First-principles data

Ba2TiSnO6 (Fm-3m, cubic) (at 2 GPa) was studied in optB88-vdW, where its computed bandgap energy equals 2.5 eV.
manganese silicon nitride (Cm, monoclinic) (-4.5% uniaxial strain along [001], other dimensions held) was studied in PBE, where its computed bandgap energy equals 0.0 eV. In the lab, unstrained MnSiN2 (Pna21) shows a band gap of 3.5 eV (powder, diffuse reflectance).
LaMn2Si2 (I4/mmm, tetragonal) was studied in RPBE, where its computed bandgap energy equals 0.0 eV.
Within GW (G0W0 from PBE), Hf3SnO8 (Pmm2) is found to have a computed bandgap energy of 4.3 eV.